Simulation summary

hexagonal Ni$_6$InSb in P-6m2 / PBEsol / electrical resistivity at 300 K: 13.2 μΩ·cm
LuRu2RhB2 in Cmmm / PBEsol / V/N: 12.7 Å³/atom
rhombohedral SrCaNCl in R-3m / GW (G0W0 from r²SCAN) / calculated band-gap energy: 3.59 eV
rhombohedral Rb$_2$AuBr in R-3m / LDA / calculated band-gap energy: 2.57 eV
Ag-Ce-Bi compound Ag₃CeBi₂ in P3̄m1, No. 164 / r2SCAN / net magnetic moment μ: 0.17 Bohr magnetons per atom
cubic BaSnF₆ (barium hexafluorostannate) in Fm3̄m, no. 225, +0.8% (001) biaxial strain / PBEsol / static dielectric constant: 5.0
monoclinic HfSe$_3$ in P2$_1$/m, +1.5% uniaxial strain along [010] / HSE06+D3(BJ) / calculated band-gap energy: 0.73 eV; vs measured: unstrained HfSe3 (P21/m): band gap = 1.02 eV
monoclinic Zn$_3$SiGe$_2$P$_6$ in C2 / r2SCAN / lattice parameter a: 12.18 Å / b: 5.341 Å / lattice constant c: 7.648 Å / volumetric mass density: 3.937 g/cm^3 / mean nearest-neighbor separation: 2.311 Å / lattice parameter β (conventional cell): 109.7 °
orthorhombic RuPt$_2$NiAl$_4$ in Cmmm / r2SCAN / lattice parameter a: 5.745 Å / b: 12.16 Å / lattice constant c: 3.067 Å / volumetric mass density: 10.20 g/cm^3 / mean nearest-neighbor separation: 2.555 Å
trigonal MgZn$_5$Te$_6$ in P3m1, +1.6% biaxial strain in the (10-10) plane, other dimensions held / PBEsol / calculated band-gap energy: 1.07 eV
SrAgAl6 in P4/mmm / HISS+SOC / density of states within about 0.2 eV of the Fermi energy: 0.240 states/eV per atom
CaAgCuSi2 in I-4m2, at 3 GPa / HSE06 / density of states within about 0.2 eV of the Fermi energy: 0.243 states/eV per atom